Computed values

titanium niobium silicide Ti3NbSi8 (Cm, no. 8); DFT-PBE; D(E) averaged from about 0.4 eV below to about 0.4 eV above EF 0.351 states/eV per atom
intermetallic AuAg9InSn (P4mm, no. 99), +2% uniaxial strain along [001], other dimensions held; DFT-PBEsol; D(E) averaged from about 0.4 eV below to about 0.4 eV above EF 0.292 states/eV per atom; energy relative to the unstrained structure 2.754 meV per atom; uniaxial stress (+ tensile, − compressive) 2.382 GPa
platinum nickel silicide PtNi3Si4 (Pmc2_1, no. 26), +2% uniaxial strain along [100], other dimensions held; DFT-PBE; D(E) averaged from about 0.4 eV below to about 0.4 eV above EF 0.278 states/eV per atom; uniaxial stress (+ tensile, − compressive) 4.128 GPa
aluminum hafnium carbide Al4Hf3C6 (R-3m, no. 166), +0.75% biaxial strain in the (0001) plane; DFT-PBEsol (remark: doubtful: the k-mesh, or the interpolation on it, may be too coarse); D(E) averaged from about 0.4 eV below to about 0.4 eV above EF 0.143 states/eV per atom
intermetallic Ru2Al9 (P2_1/c, no. 14); AM05; D(E) averaged from about 0.4 eV below to about 0.4 eV above EF 0.377 states/eV per atom
TaNbRu2 (P4mm), +4.5% biaxial strain in the (110) plane, other dimensions held; r2SCAN+D3(BJ)-ATM; D(E) averaged from about 0.4 eV below to about 0.4 eV above EF 0.717 states/eV per atom
NbSSe (P3m1, no. 156), +0.8% biaxial strain in the (0001) plane; PBE+D3(BJ) (remark: doubtful); D(E) averaged from about 0.4 eV below to about 0.4 eV above EF 0.701 states/eV per atom
strontium yttrium cobalt oxide SrY2CoO5 (Immm, no. 71), no spin; DFT-PBEsol (remark: doubtful); D(E) averaged from about 0.4 eV below to about 0.4 eV above EF 0.445 states/eV per atom
nickel bismuth antimonide Ni4Bi3Sb (P-3m1, no. 164), P-3m1 order with 25% unlike pairs; WC; D(E) averaged from about 0.4 eV below to about 0.4 eV above EF 0.598 states/eV per atom
barium tantalum tin oxide Ba3TaSn2O9 (P4/mmm, no. 123); DFT-PBE; D(E) averaged from about 0.4 eV below to about 0.4 eV above EF 0.078 states/eV per atom
ordered PtGe0.125Si0.875 (Pm, no. 6), -1.2% biaxial strain in the (001) plane; vdW-DF-cx; D(E) averaged from about 0.4 eV below to about 0.4 eV above EF 0.252 states/eV per atom
hafnium iridium titanium oxide HfIr2TiO8 (Pm, no. 6), at 8 GPa; rSCAN; D(E) averaged from about 0.4 eV below to about 0.4 eV above EF 0.304 states/eV per atom
BaHfNi4Al6 (P6/mmm), +1.2% biaxial strain in the (0001) plane; DFT-PBE; D(E) averaged from about 0.4 eV below to about 0.4 eV above EF 0.614 states/eV per atom
hafnium cobalt silicide Hf3Co2Si3 (Cmcm, no. 63), +2% biaxial strain in the (001) plane; DFT-PBE; D(E) averaged from about 0.4 eV below to about 0.4 eV above EF 0.722 states/eV per atom; mean in-plane stress (negative in compression) 6.533 GPa
Ti3ZrSi8 (Cm); DFT-PBE; D(E) averaged from about 0.4 eV below to about 0.4 eV above EF 0.288 states/eV per atom
intermetallic LiMg14Sn (Amm2, no. 38); revPBE; D(E) averaged from about 0.4 eV below to about 0.4 eV above EF 0.383 states/eV per atom
intermetallic YFe3 (R-3m, no. 166), +1.5% uniaxial strain along [0001]; DFT-r2SCAN; D(E) averaged from about 0.4 eV below to about 0.4 eV above EF 0.897 states/eV per atom; spin polarisation near the Fermi level -65.55 %; largest single-site spin moment (m_max) 2.720 Bohr magnetons; energy relative to the unstrained structure 1.969 meV per atom; uniaxial stress (+ tensile, − compressive) 2.614 GPa; vs observed: unstrained YFe3 (R-3m): ordered moment 1.77 μB (polycrystal, for Fe, 2 K, mean over Fe sites)
tin zirconium niobium sulfide SnZrNb2S8 (P3m1, no. 156), +0.8% biaxial strain in the (0001) plane; GFN1-xTB (tight binding) (remark: doubtful: it relaxed to a cell whose proportions differ from the given one's by over 8%); D(E) averaged from about 0.4 eV below to about 0.4 eV above EF 0.739 states/eV per atom; energy relative to the unstrained structure 1.035 meV per atom; mean in-plane stress (negative in compression) 0.806 GPa
Nb2Se5 (Pmm2); SCAN; D(E) averaged from about 0.4 eV below to about 0.4 eV above EF 0.430 states/eV per atom
cobalt nickel silicide CoNi7Si4 (P-3m1, no. 164); r2SCAN+rVV10; D(E) averaged from about 0.4 eV below to about 0.4 eV above EF 0.557 states/eV per atom
Ti2CN (Cmmm, no. 65), +2.4% shear strain between [001] and [100]; DFT-r2SCAN; D(E) averaged from about 0.4 eV below to about 0.4 eV above EF 0.307 states/eV per atom; energy relative to the unstrained structure 3.606 meV per atom; shear component of the stress tensor 4.947 GPa
tantalum iron sulfide Ta3FeS6 (P6_322, no. 182), no spin; PW91; D(E) averaged from about 0.4 eV below to about 0.4 eV above EF 0.396 states/eV per atom
CaMg4Y (P-6m2), -0.8% biaxial strain in the (0001) plane; WC; D(E) averaged from about 0.4 eV below to about 0.4 eV above EF 0.824 states/eV per atom; energy relative to the unstrained structure 0.894 meV per atom; mean in-plane stress (negative in compression) -0.707 GPa
WReO6 (Cmmm), on the lattice of WMoO6; revTPSS; D(E) averaged from about 0.4 eV below to about 0.4 eV above EF 0.212 states/eV per atom
ordered NiGe0.125Si0.875 (Pm, no. 6), -3% biaxial strain in the (100) plane; DFT (LDA); D(E) averaged from about 0.4 eV below to about 0.4 eV above EF 0.272 states/eV per atom
lithium cobalt manganese oxide Li2CoMn3O8 (R-3m, no. 166); DFT (LDA) (remark: doubtful); D(E) averaged from about 0.4 eV below to about 0.4 eV above EF 0.308 states/eV per atom; spin polarisation near the Fermi level -86.87 %
iron nickel oxide Fe5NiO8 (R-3m, no. 166), +0.5% biaxial strain in the (0001) plane; DFT-PBE (remark: not the ground state; doubtful); D(E) averaged from about 0.4 eV below to about 0.4 eV above EF 1.101 states/eV per atom; energy relative to the unstrained structure 4.547 meV per atom
Al6Te7 (P21/m); DFT-r2SCAN; D(E) averaged from about 0.4 eV below to about 0.4 eV above EF 0.164 states/eV per atom
CuAsO (Pnma, no. 62); DFT-r2SCAN; D(E) averaged from about 0.4 eV below to about 0.4 eV above EF 0.095 states/eV per atom
palladium tantalum silicide Pd8Ta3Si (P-6m2, no. 187); DFT-r2SCAN; D(E) averaged from about 0.4 eV below to about 0.4 eV above EF 0.661 states/eV per atom
niobium vanadium selenide Nb4VSe8 (P6_3/mmc, no. 194); DFT-PBEsol; D(E) averaged from about 0.4 eV below to about 0.4 eV above EF 0.408 states/eV per atom; spin polarisation near the Fermi level 29.96 %; largest single-site spin moment (m_max) 1.540 Bohr magnetons
tellurium (Cmmm, no. 65); DFT (LDA); D(E) averaged from about 0.4 eV below to about 0.4 eV above EF 0.581 states/eV per atom